Q: What does GGA-PBEsol give for Pb5Sn2Se7 (space group Immm)?
A: The theoretical band gap is 0.00 eV.

Q: What does M08-HX give for AgBSe2 (space group I-42d)?
A: The theoretical band gap is 4.68 eV.

Task: estimate the r²SCAN result for ordered Hg0.5Cd0.5Se0.5Te0.5 (space group R3m) (constrained to the HgZnSeTe lattice).
Answer: theoretical band gap 0.00 eV

Q: What does DFT-LDA give for MnFe2PtPd2 (space group C2/m) (constrained to the MnFe2PtNi2 lattice)?
A: The theoretical band gap is 0.00 eV.

Task: estimate the DFT-LDA result for ScIn2SiS2 (space group C2/c).
Answer: theoretical band gap 0.00 eV

Q: What does PBEsol+DMFT give for MgMoF6 (space group Fm-3m)?
A: The theoretical band gap is 1.30 eV.

Q: What does HSE give for orthorhombic Ti3Sn (+3.38% shear, axes [100] and [010])?
A: The theoretical band gap is 0.00 eV.

Task: estimate the SCAN result for HfSiO4 (space group F-43m).
Answer: theoretical band gap 5.29 eV
Experimentally, HfSiO4 (amorphous) has a band gap of 6.0 eV.

Task: estimate the DFT-LDA result for C4Br4S3 (space group P-1) (+1.5% biaxial strain in the (010) plane).
Answer: theoretical band gap 1.28 eV

Q: What does GGA-PBEsol give for CaZn2O3 (space group Pmmn)?
A: The theoretical band gap is 1.76 eV.

Task: estimate the r2SCAN0 result for ZnSnP14 (space group Pnma) (uniaxial strain ∥ [010]: +3%, transverse dimensions constant).
Answer: theoretical band gap 2.74 eV
Experiment gives unstrained ZnSnP14 (Pnma) a band gap of 1.6 eV.

Q: What does AM05 give for Ta4Nb5 (space group P-3m1)?
A: The theoretical band gap is 0.00 eV.